Calculated properties

- InAlSb2 (space group P-4m2): r²SCAN+rVV10 BTE-calculated LTC along the a axis at 300 K using r2SCAN 17.39 W/(m K), lattice contribution to the thermal conductivity along b at 300 K (Boltzmann transport, r2SCAN meta-GGA) 17.39 W/(m K), c-axis lattice thermal conductivity at 300 K from the Boltzmann transport equation with r2SCAN 13.75 W/(m K), r2SCAN BTE mean free path Λ50 at 50% thermal conductivity accumulation at 300 K 233.4 nm, r2SCAN-BTE orientationally averaged lattice thermal conductivity at 300 K in the isotopically pure limit 16.30 W/(m K), four-phonon contribution to the total scattering rate of heat-carrying phonons at 300 K (dispersion-corrected r2SCAN) 17.6 %
- trigonal Ni₂Si₂Zn (02-21) (space group P-3m1), nonmagnetic calculation: r2SCAN work function φ 4.7 eV
- K2GeAs2 (space group Ibam): r2SCAN net magnetization 0.0 Bohr magnetons per atom
- hexagonal N₃SiTi₄ (space group P6₃/mmc): r2SCAN ρ(300 K) for 8 nm × 8 nm wire (r2SCAN, SOC-corrected where applicable) 47.7 uOhm cm, electron Drude lifetime τD at T = 300 K from r2SCAN, with spin–orbit correction if any 7.1 fs, phonon-limited resistivity at 77 K from the Ziman formula (r2SCAN, including any spin-orbit correction) 2.96 uOhm cm, r2SCAN plasma energy including any spin-orbit correction 4.33 eV, temperature coefficient of the phonon-limited resistivity at 300 K (r2SCAN, with any spin-orbit correction) 0.439 % per K, maximum-to-minimum directional resistivity ratio from r2SCAN with any spin-orbit coupling correction 1.11
- monoclinic O₁₁Sr₄V₄ (space group Pm): r2SCAN heat of formation -2.9 eV per atom
- LiVO3 (space group R-3): AMSET without the carriers' screening of phonons (r²SCAN's bands fitted to HSE06's, with spin-orbit coupling) POP share of the total electron scattering rate at 900 K (pure crystal) 96 %, ratio of the maximum n-type power factor along the best axis to the worst-axis power factor at the same carrier concentration (AMSET, 900 K) 8.3, peak n-type thermoelectric power factor S²σ at 900 K along the most favorable axis, from AMSET 5.1 μW/(cm K²), electrical conductivity σ calculated with AMSET for 10¹⁹ cm⁻³ electron doping at 900 K 1 S/cm, electron drift mobility μ computed using AMSET at a carrier density of 10¹⁹ cm⁻³ and 900 K 0.0 cm²/Vs
- thortveitite-type Ca2As2O7 (space group C2/m): r²SCAN+rVV10 bulk modulus K 91 GPa
- tetragonal GeRuSm (space group P4/nmm): r2SCAN heat of formation -0.8 eV per atom
- orthorhombic Ni₄Pd₅ (012) (space group Immm): r²SCAN+rVV10 work function φ 4.7 eV
- ScAlCO (space group P63mc): HSE06, of the electrons alone, at long wavelengths optical index n 2.528, optical anisotropy Δn 0.332
- orthorhombic CsLaTe₃Zn (130) (space group Cmcm): r²SCAN+rVV10 surface formation energy 0.3 J m⁻²
- monoclinic GeRb₂Se₃ (space group C2/m): r²SCAN+rVV10 net magnetization 0.0 Bohr magnetons per atom
- orthorhombic C₂OsY₂ (space group Pnma): r2SCAN transport spin polarisation Pt (negative for minority spin) 0.00 %, lowest plasma frequency ωp along any direction 2.33 eV, maximum directional plasma frequency ωp,max 2.37 eV, ρλ product 27.2 10⁻¹⁶ Ω m², (ρλ)_min (best transport axis) 25.1 10⁻¹⁶ Ω m², ρ0λ along the worst transport axis 30.2 10⁻¹⁶ Ω m²
- luzonite-type As₄GaIn₃ (110) (space group P-43m): r²SCAN+rVV10 surface formation energy 0.7 J m⁻²
- orthorhombic Rb₂Se₅ (space group P2₁2₁2₁): r²SCAN+rVV10 average volume per atom 31 A^3/atom [experimental value: volume = 32.22 Å³/atom (diffraction)]
- monoclinic CsCuSe₂ (001) (space group P2₁/c): r2SCAN surface formation energy 0.1 J m⁻²
- CaGdSb (space group I4/mmm): r²SCAN, with independent particles 193 nm k value of the film 2.02, film refractive index at 193 nm 1.27, film thickness required to reach an optical density of 3 at 193 nm 55 nm
- monoclinic Al₂Ca₄O₁₁Si₂ (space group C2): r2SCAN BTE-calculated LTC along the a axis at 300 K using r2SCAN 3.76 W/(m K), lattice contribution to the thermal conductivity along b at 300 K (Boltzmann transport, r2SCAN meta-GGA) 3.21 W/(m K), c-axis lattice thermal conductivity at 300 K from the Boltzmann transport equation with r2SCAN 3.63 W/(m K), r2SCAN BTE mean free path Λ50 at 50% thermal conductivity accumulation at 300 K 9.6 nm, r2SCAN-BTE orientationally averaged lattice thermal conductivity at 300 K in the isotopically pure limit 3.50 W/(m K), four-phonon contribution to the total scattering rate of heat-carrying phonons at 300 K (BTE, r2SCAN) 12.7 %
- Ag2FeSiSe4 (space group Pmn21): r2SCAN average volume per atom 24 A^3/atom
- tetragonal GeS₄Si (space group I-4): AMSET without the carriers' screening of phonons (r²SCAN's bands fitted to HSE06's, with spin-orbit coupling) POP share of the total electron scattering rate at 600 K (pure crystal) 98 %, ratio of the maximum n-type power factor along the best axis to the worst-axis power factor at the same carrier concentration (AMSET, 600 K) 2.1, peak n-type thermoelectric power factor S²σ at 600 K along the most favorable axis, from AMSET 5.3 μW/(cm K²), electrical conductivity σ calculated with AMSET for 10¹⁹ cm⁻³ electron doping at 600 K 10 S/cm, electron drift mobility μ computed using AMSET at a carrier density of 10¹⁹ cm⁻³ and 600 K 6 cm²/Vs
- rhombohedral Al₂Mg₃Se₆ (space group R3): HSE06 theoretical E_gap 3.1 eV
- tetragonal HgRb₂SnTe₄ (110) (space group I-42m): r2SCAN surface formation energy 0.2 J m⁻²
- chalcopyrite As₂SiZn: HSE06 theoretical E_gap 1.8 eV [experimental value: band gap = 1.7 eV (chalcopyrite, 300 K, direct)]
- tetragonal Hg₂MgTe₄Zn (space group I-4): r²SCAN+rVV10 average volume per atom 33 A^3/atom
- cubic MgO (space group Fm-3m), temperature: 300: Boltzmann equation in PET-OMat, on a structure that the potential relaxed and DFT didn't κC/(κP + κC) at 300 K (phonon BTE, ML potential) 0.60 %, Γ_4ph/Γ_total of heat-carrying modes (300 K, BTE, ML potential) 12.0 %, phonon mean free path at which the normalized cumulative κL reaches 0.5 (BTE with an MLFF, T = 300 K) 34.2 nm, a-axis lattice thermal conductivity at 300 K (BTE, machine-learned potential) 44.57 W/(m K), BTE-calculated LTC along the b axis at 300 K using a machine-learning force field (MLFF) 44.57 W/(m K), κph ∥ c (300 K, BTE, ML potential) 44.57 W/(m K) [experimental value: thermal conductivity = 37.7 W/(m K) (298 K), thermal conductivity = 37 W/(m K) (magnesia, 298 K)]
- trigonal Ca₃Ga₃O₁₄Si₂Ta (space group P321): Boltzmann equation in r²SCAN mean ratio of phonon line width to phonon frequency at 300 K (DFT-BTE, r2SCAN) 13.91 %
- orthorhombic MgS₃Zn₂ (space group Cmc2₁): HSE06 theoretical E_gap 3.8 eV
- HgGaAlSe4 (space group I-4): strained cells' levels (r²SCAN, without spin-orbit coupling) deformation potential Ξ of the conduction band 4.2 eV
- tetragonal BNbO₄ (space group I4₁/amd): G₀W₀@r²SCAN, with spin-orbit coupling where it matters, at 300 K conduction-band density of states mass from G₀W₀ 9.76 m_0
- monoclinic HfO₄Sn (space group P2/c), temperature: 300, grain: 20: r2SCAN largest principal value of the r2SCAN BTE lattice thermal conductivity tensor at 300 K 18.71 W/(m K), r2SCAN-BTE orientationally averaged lattice thermal conductivity at 300 K in the isotopically pure limit 16.05 W/(m K), four-phonon contribution to the total scattering rate of heat-carrying phonons at 300 K (BTE, r2SCAN) 3.0 %, r2SCAN BTE mean free path Λ50 at 50% thermal conductivity accumulation at 300 K 76.9 nm, BTE-calculated LTC along the a axis at 300 K using r2SCAN 16.68 W/(m K), lattice contribution to the thermal conductivity along b at 300 K (Boltzmann transport, r2SCAN meta-GGA) 12.50 W/(m K)
- triclinic F₄SnZn (space group P-1): r²SCAN+rVV10 crystallographic density Dx 5.47 g/cm³, energy relative to competing phases 13 meV atom⁻¹, cohesive energy 3.97 eV per atom
- cubic O₃SrV: r2SCAN rms electron velocity at the Fermi level 4.14 10⁵ m/s, plasma frequency along the a axis 3.27 eV, b-axis plasma energy ħω_p 3.27 eV, plasma energy along the c direction 3.27 eV